At the vdW-DF2 level, LiLa2RuO6 in P21/c (-0.75% biaxial strain in the (010) plane) (remark: doubtful) shows a hole effective mass m_h* harmonically averaged over directions of 2.373 m_0.
According to GFN1-xTB (tight binding), Co7NiSi8 in R3 (+1.5% biaxial strain in the (0001) plane) has a V/N of 12 Å3/atom.
At the GGA-PBE level, a sheet of Ga2SeTe2 (on the lattice of Sc2SeTe2) shows a work function φ of 5.3 eV.
At the GGA-PBE level, CuIn4 in I4/mmm (-3% uniaxial strain along [100]) shows a lattice parameter c of 22.16 Å, a mass per unit volume of 7.355 g/cm³, an average nearest-neighbor distance ⟨d_NN⟩ of 3.003 Å, a minimum first-shell distance around Cu of 2.870 Å, a distance from Cu to its farthest first-shell neighbor of 2.870 Å and a mean transverse strain ε_trans of 1.550 %.
According to PET-OMat-S (machine-learned potential), orthorhombic gadolinium scandate (+3% uniaxial strain along [100]) has a V/N of 13 Å3/atom. When unstrained GdScO3 (Pnma) is measured, the volume is 12.47 Å³/atom (diffraction).
According to r2SCAN+D4, Mg3ZnO4 in Cmmm has a V/N of 9 Å3/atom.
According to SevenNet-0 (machine-learned potential), hafnium nitride (HfN) in P63/mmc has a compression modulus of 273 GPa. In experiments on HfN (rock salt, Fm-3m), the bulk modulus is 306 GPa (from single-crystal elastic constants).
According to PBE+D3(BJ), CdZnSe2 in R3m has a theoretical min. direct gap of 0.714 eV. In experiments on CdZnSe2 (alloy, F-43m), the band gap is 2.1 eV (experimental value quoted from Adachi's 2009 compilation).
At the r2SCAN meta-GGA level, Ag2La2Si3O10 in I4/mmm shows an electron band mass of 0.68 m_0.
At the GGA-PBEsol level, sulfur (S) in Pmma shows a mass per unit volume of 2.889 g/cm³, an average nearest-neighbor distance ⟨d_NN⟩ of 2.324 Å, an a-axis length of 7.693 Å, a lattice constant b of 2.444 Å, a lattice parameter c of 3.921 Å and an average S-site bond length (6 nearest neighbors) of 2.672 Å. In experiments on S (octahedral (orthorhombic), Fddd), the density is 2.07 g/cm³ (273 K).
At the DFT-LDA level, RbScO2 in R-3m shows a mass per unit volume of 4.839 g/cm³, an average nearest-neighbor distance ⟨d_NN⟩ of 2.295 Å, an a-axis length of 3.202 Å, a lattice parameter c of 18.83 Å and an average Rb-site bond length (6 nearest neighbors) of 2.778 Å. Experiment gives RbScO2 (R-3m) a = 3.25, c = 19.2 Å (powder, X-ray diffraction).
At the GGA-PBE level, cubic perovskite KNiF3 in Pm-3m shows an a-axis length of 4.055 Å, a mass per unit volume of 3.855 g/cm³, an average nearest-neighbor distance ⟨d_NN⟩ of 2.195 Å, a minimum first-shell distance around K of 2.867 Å and a distance from K to its farthest first-shell neighbor of 2.867 Å. In the lab, it shows a = 4.013 Å (perovskite, cubic or pseudocubic cell) and a density of 3.986 g/cm³ (cubic perovskite, 298 K, X-ray density).